C2H6O2S (Cmcm): calculated and measured properties

Volume. Calculations give 8.92 Å³/atom with r2SCAN+rVV10, 9.1 Å³/atom with r2SCAN+D4 and 8.744 Å³/atom with SevenNet-0+D3(BJ) (machine-learned potential). In the lab it is 9.22 Å³/atom (4 K, diffraction).

Formation energy. Calculations give -0.491 eV/atom with r2SCAN+rVV10, -0.556 eV/atom with SevenNet-0+D3(BJ) (machine-learned potential), -0.518 eV/atom with r2SCAN+D3(BJ), -0.498 eV/atom with rVV10 and -0.486 eV/atom with r2SCAN+D4. In the lab it is -449.8 kJ/mol, or -0.4238 eV/atom (formation enthalpy, quoted from NIST WebBook).